C6H6IN (P21/m) by PET-OMat-S+D3(BJ) (machine-learned potential) -> ΔE_f -0.06 eV/atom
CH6F6N3Bi (R-3m) by r²SCAN+D3(BJ) -> ΔE_f -1.17 eV/atom
HfV3Pb2C2 (P3m1) by BLYP (remark: doubtful: it includes the strain energy of another functional's geometry) -> ΔE_f -0.25 eV/atom
V2Co (P-3m1) by PET-OMat-S (machine-learned potential) -> ΔE_f -0.10 eV/atom
Ti3NbC3 (Cmcm) by revTPSS (remark: doubtful: it includes the strain energy of another functional's geometry) -> ΔE_f -0.84 eV/atom
Cs2LiIrO6 (Fm-3m) by DFT-r2SCAN -> ΔE_f -1.09 eV/atom
HfN (P63/mmc), initial space group P63/mmc by vdW-DF-cx (remark: doubtful: it includes the strain energy of another functional's geometry) -> ΔE_f -1.97 eV/atom [expt.: HfN (NaCl type, Fm-3m): formation enthalpy -369.4 kJ/mol]
Hf4CN3 (Cmmm) by PET-MAD-S 1.6 (machine-learned potential) -> ΔE_f -1.77 eV/atom
YCuF6 (R-3) by SevenNet-l3i5 (machine-learned potential) -> ΔE_f -2.73 eV/atom
NbMoC2 (P-6) by r²SCAN+D3(BJ)-ATM -> ΔE_f -0.23 eV/atom
TiZnIn (P63/mmc) by MACE-MPA-0 (machine-learned potential) -> ΔE_f -0.09 eV/atom
NaSrSb (P63/mmc) by DFT-HSE06 -> ΔE_f -0.87 eV/atom
ScBi (P213) by DFT-PBEsol -> ΔE_f -0.63 eV/atom
rock-salt LuBi by DFT-HSE06 (remark: doubtful: it includes the strain energy of another functional's geometry) -> ΔE_f -0.95 eV/atom
Li3CrO3H3 (R3) by DFT-PBEsol -> ΔE_f -1.16 eV/atom
Sr2P2O5 (Immm) by DFT-PBEsol -> ΔE_f -2.01 eV/atom
Sc3Sn (Pm-3m) by DFT (LDA) -> ΔE_f -0.50 eV/atom
TaFe6Ga (P4/mmm) by LAK (remark: doubtful: it includes the strain energy of another functional's geometry) -> ΔE_f 0.20 eV/atom
U2Mo (I4/mmm) by DFT-PBEsol -> ΔE_f 0.10 eV/atom
Pd2In3 (P-3m1) by DFT (LDA) (remark: doubtful: it includes the strain energy of another functional's geometry) -> ΔE_f -0.50 eV/atom [expt.: formation enthalpy -285 kJ/mol (at 300 K, by direct drop calorimetry)]
MgLaLuO4 (Aem2) by SCAN (remark: doubtful: it includes the strain energy of another functional's geometry) -> ΔE_f -3.50 eV/atom
Y2H2BrI3 (P-6m2), P3m1 ordering, 15% unlike pairs by DFT (LDA) (remark: doubtful: it includes the strain energy of another functional's geometry) -> ΔE_f -1.65 eV/atom
Ti3Co2Au3 (P-62m) by r²SCAN-L (remark: doubtful: it includes the strain energy of another functional's geometry) -> ΔE_f -0.37 eV/atom
ScPt2Sn (Cmcm) by DFT-r2SCAN -> ΔE_f -1.00 eV/atom
Ag3Te6BrCl2 (P1) by DFT (LDA) (remark: doubtful: it includes the strain energy of another functional's geometry) -> ΔE_f -0.20 eV/atom
Ca2Ni6SnC (R-3m) by DFT-PBEsol -> ΔE_f -0.24 eV/atom
Mo2Ir3Zn (P4/mmm) by DFT-r2SCAN -> ΔE_f -0.32 eV/atom
WSSe (P3m1) by DFT (LDA) (remark: doubtful: it includes the strain energy of another functional's geometry) -> ΔE_f -0.79 eV/atom
Nb3MoRu2 (P4/mmm) by DFT-PBEsol -> ΔE_f -0.21 eV/atom
C6H6Se4 (P21) by rVV10 -> ΔE_f 0.19 eV/atom
SrZnS2O8 (P-3) by DFT-r2SCAN -> ΔE_f -2.02 eV/atom
Ta6CP5 (Amm2) by DFT-PBEsol -> ΔE_f -0.32 eV/atom